Computed values

compound & space group & case & functional & remark & result & lab value \\
\hline
trigonal strontium magnesium gold silicide (SrMgAu$_2$Si$_2$) & P-3m1 & - & PBEsol & - & formation energy -0.53 eV/atom & - \\
trigonal magnesium zinc selenide (MgZn$_5$Se$_6$) & P3m1 & - & r2SCAN & without LO-TO splitting & highest zone-center phonon 329 cm-1 & - \\
monoclinic tin bromide (SnBr$_2$) & C2/m & - & HSE06 & - & calculated smallest direct gap 2.746 eV & SnBr2 (Pnma): band gap = 3.4 eV (powder, 300 K, diffuse reflectance) \\
triclinic tin lead oxide (SnPb$_2$O$_4$) & P1 & biaxially strained by +4.5% in the (001) plane & HSE06 & - & calculated band gap 2.59 eV & - \\
cubic Pd-Cd compound Pd$_7$Cd & Fm-3m & uniaxially strained by +2.4% along [110] & r2SCAN & - & density of states within about 0.2 eV of the Fermi level 1.347 states/eV per atom; energy relative to the unstrained cell 3.046 meV/atom; uniaxial stress, positive in tension 2.403 GPa & - \\
triclinic Al$_2$Au$_2$S$_3$Se & P1 & - & r2SCAN & - & static dielectric constant 12.0 & - \\
rhombohedral Ba-Pt-Zn-In compound BaPtZnIn & R3m & - & PBEsol & - & formation energy -0.53 eV/atom & - \\
orthorhombic Ca-Ag compound CaAg$_2$ & Imma & biaxially strained by -3% in the (010) plane & LDA & - & density of states within about 0.2 eV of the Fermi level 0.378 states/eV per atom; energy relative to the unstrained cell 19.85 meV/atom; mean in-plane stress, positive in tension -5.123 GPa & - \\
orthorhombic Ru-Rh compound RuRh$_2$ & Immm & - & PBEsol & - & formation energy 0.01 eV/atom & - \\
CoSb2-type IrN$_2$ & - & (010) biaxial strain, ε$_∥$ = +2.4%, ε$_⊥$ = 0 & HSE06 & - & mean distance to the nearest neighbour 1.631 Å; shortest distance from N to its first shell of neighbours 1.426 Å; longest distance from N to its first shell of neighbours 1.426 Å & - \\
monoclinic ordered InP$_{0.5}$As$_{0.5}$ & C2/m & - & PBEsol & - & volume 27.0 Å³/atom & - \\
trigonal S$_7$Se$_3$Sn$_3$Ti$_2$ & P3m1 & uniaxially strained by +0.75% along [11-20] & HSE06+D3(BJ) & doubtful & calculated smallest direct gap 0.887 eV; energy relative to the unstrained cell 0.597 meV/atom; uniaxial stress, positive in tension 1.177 GPa & - \\
BaIn2O2 & I41/amd & - & HSE06 & - & calculated band gap 0.00 eV & - \\
tetragonal Mg-Cu-Ga compound Mg$_6$CuGa & I4/mmm & - & SevenNet-0 (machine-learned potential) & - & formation energy -0.05 eV/atom & - \\
Al6P5As & P-4m2 & - & GFN1-xTB (tight binding) & - & bulk modulus 69 GPa & - \\
In3AlS6 & Cm & - & HSE06+D3 & - & lattice constant a 6.582 Å; lattice constant b 3.755 Å; lattice constant c 18.56 Å; density 4.110 g/cm³; mean distance to the nearest neighbour 2.416 Å; β of the conventional cell 96.67 ° & - \\